Calculated properties

We ran PBEsol on Fe2BiSbO8 [Immm] (remark: not the ground state; doubtful) and found that its V/N is 11 Å^3/atom.
When TiGeS2Se2 [P-3m1] is calculated with rVV10, the near-Fermi-level density of states (DOS, window half-width ≈ 0.2 eV) is 0.283 states/eV per atom, the VRH shear modulus G is 17.65 GPa, the Young's modulus (Voigt–Reuss–Hill average) is 45.98 GPa, the C11 is 113.9 GPa, the C12 is 39.68 GPa and the C13 is 14.19 GPa.
We ran AM05 on TaVCN [P6_3mc] and found that its near-Fermi-level density of states (DOS, window half-width ≈ 0.2 eV) is 0.421 states/eV per atom.
When Sc3Pd2Ni [P4/mmm] is calculated with r2SCAN, the V/N is 17 Å^3/atom.
We ran PBEsol on La3Zn2Ga [P4/mmm] (biaxially strained by +0.75% in the (100) plane) (remark: without LO-TO splitting) and found that its highest phonon wavenumber at q = 0 (without LO–TO splitting) is 123 cm^-1.
We ran r2SCAN on MgAg2SnTe4 [I-4] (uniaxially strained by +2.4% along [100], zero transverse strain) (remark: without LO-TO splitting) and found that its highest phonon wavenumber at q = 0 (without LO–TO splitting) is 239 cm^-1.
When ordered Ba0.5Sr0.5Zn2 [Immm] is calculated with HISS, the near-Fermi-level density of states (DOS, window half-width ≈ 0.2 eV) is 0.634 states/eV per atom.
We ran r2SCAN on MoN (molybdenum mononitride) [P6_3/mmc] (+0.5% [0001] uniaxial strain) and found that its lowest q = 0 optical phonon frequency ν_opt (minus sign if imaginary) is 112.0 cm^-1.
We ran PET-MAD-S 1.6 (machine-learned potential) on CsRbSF6 [P3m1] and found that its V/N is 17 Å^3/atom.
When TiPd3 (Pm-3m) is measured, a = 3.82 Å (diffraction). When L12 TiPd3 is calculated with r2SCAN, the lattice parameter a is 3.893 Å, the crystallographic density Dx is 10.33 g/cm^3 and the mean NN distance is 2.753 Å.
When Al4N2PAs [I-42m] is calculated with r2SCAN, the E_form is -0.8 eV atom⁻¹.
We ran MACE-MPA-0 (machine-learned potential) on YAgOTe [R-3m] (remark: without LO-TO splitting) and found that its highest phonon wavenumber at q = 0 (without LO–TO splitting) is 428 cm^-1.
When η-AuSn4 [Ccce] (-1.5% uniaxial strain along [100]) is calculated with r2SCAN (remark: doubtful), the energy relative to the unstrained structure is 1.247 meV atom⁻¹.
When Ca2PdAu [Fm-3m] is calculated with LDA, the E_form is -0.7 eV atom⁻¹.
When Cu2ZnI4 [I-42m] (+2% uniaxial strain along [100], other dimensions held) is calculated with r2SCAN, the low-frequency dielectric constant is 7.
When LiIn2AlCl6 [Fm-3m] is calculated with rSCAN, the V/N is 23 Å^3/atom.
Experiment gives Bi2Se3 (R-3m) an electronic permittivity of 29 (single crystal, in the basal plane, infrared optics). When Bi2Se3 (bismuth selenide) [R-3c] is calculated with r2SCAN+D4 (remark: doubtful), the one-third of the trace of the high-frequency dielectric tensor is 15.49 and the long-wavelength refractive index n∞ averaged over polarisation directions is 3.936.
We ran HSE06 on Ti4GaSn [P-6m2] (-4.5% biaxial strain in the (11-20) plane, other dimensions held) and found that its near-Fermi-level density of states (DOS, window half-width ≈ 0.2 eV) is 0.587 states/eV per atom, its energy relative to the unstrained structure is 75.04 meV atom⁻¹ and its average in-plane normal stress (+ tensile, − compressive) is -17.59 GPa.
When FeIrSi8 [Cmmm] is calculated with PBEsol, the near-Fermi-level density of states (DOS, window half-width ≈ 0.2 eV) is 0.299 states/eV per atom, the VRH shear modulus G is 67.34 GPa, the Young's modulus (Voigt–Reuss–Hill average) is 176.9 GPa, the νH is 0.314, the polycrystalline longitudinal elastic wave velocity vl is 6.847 km/s and the transverse acoustic velocity vT in polycrystalline form is 3.566 km/s.
When YAlGe [P-6m2] is calculated with r2SCAN+D3(BJ)-ATM (remark: doubtful), the free-carrier plasma energy in the ab plane is 2.258 eV and the ρ × λ parallel to the c axis is 49.83 10⁻¹⁶ Ω m².
We ran SG4 on SrIn2S2Se2 [Cccm] and found that its hole effective mass mh* harmonically averaged over directions is 0.777 m₀.
As measured, HfSi (Pnma) has a formation enthalpy of -142 kJ/mol (298 K). We ran optB88-vdW on HfSi (hafnium monosilicide) [Cmcm] and found that its E_form is -0.7 eV atom⁻¹.
When Cs2NbOF5 [I4mm] is calculated with r2SCAN (remark: without LO-TO splitting), the highest phonon wavenumber at q = 0 (without LO–TO splitting) is 891 cm^-1.
We ran PET-OMAD-S (machine-learned potential) on CaTl2Te4 [Cccm] (remark: without LO-TO splitting) and found that its highest phonon wavenumber at q = 0 (without LO–TO splitting) is 169 cm^-1.